Computed values

Nb$_2$Pd$_3$Pt$_3$ [C222]; HSE06 hybrid DFT; volume per atom: 15 Å3/atom
Al$_2$BP$_3$ [I-4m2]; DFT-LDA (remark: doubtful: it includes the strain energy of another functional's geometry); enthalpy of formation: -0.3 eV per atom
ScCo2Ag [P4/mmm]; r2SCAN meta-GGA; volume per atom: 15 Å3/atom
PdNiSi$_2$ [Cm]; DFT (PBEsol); Poisson's ratio (Voigt–Reuss–Hill average): 0.396; longitudinal wave speed c$_L$ in a polycrystal: 5.452 km/s; polycrystalline shear wave velocity: 2.260 km/s; elastic Debye temperature θ$_D$: 325.6 K
B$_2$AsSb [P-4m2]; PET-OMAD-S (machine-learned potential); K$_0$: 114 GPa
HfSnSe$_4$ [P-1]; vdW-DF-cx; density of electronic states g(E) within roughly 0.4 eV on either side of the Fermi level: 0.294 states/eV per atom
Sn5Si2C [P3m1], at 8 GPa; GFN1-xTB (tight binding); lowest zone-centre optic mode frequency (negative when imaginary): -29.90 cm-1
ZrHfPt [P4/nmm], using the ZrTiPt cell parameters; DFT (PBEsol); lowest zone-centre optic mode frequency (negative when imaginary): 86.85 cm-1
Zr$_2$PtPdSi$_2$ [P-6m2]; DFT (PBEsol); calculated VBM–CBM gap: 0.0 eV
GaAl$_3$Sb$_4$ [Cm]; DFT (PBEsol); volume per atom: 29 Å3/atom
Ga2AsSb [P3m1], +2.4% uniaxial strain along [11-20]; r²SCAN+D3(BJ); volume per atom: 26 Å3/atom
SrCa3TeS3 [Amm2]; r2SCAN meta-GGA; ρ: 3.369 g/cc; average nearest-neighbor distance ⟨d$_{NN}$⟩: 2.910 Å; unit-cell parameter a: 4.226 Å; lattice parameter b: 11.88 Å; lattice parameter c: 8.479 Å; S–neighbour distance averaged over the 6 closest atoms: 2.955 Å
stannite-type Cu$_2$CdGeTe$_4$, at 1.5 GPa; HSE06 hybrid DFT; volume per atom: 28 Å3/atom
A15 Cr$_3$Pt [Pm-3n]; PET-MAD-S 1.6 (machine-learned potential); volume per atom: 13 Å3/atom; vs measured: volume 13.08 Å³/atom (diffraction)
Ag$_5$Pt [Cmmm]; SevenNet-0 (machine-learned potential); K$_0$: 108 GPa
Y$_2$ScInN$_4$ [Pmm2], -3.6% strain applied along the [001] axis; r2SCAN meta-GGA; calculated lowest direct bandgap: 1.065 eV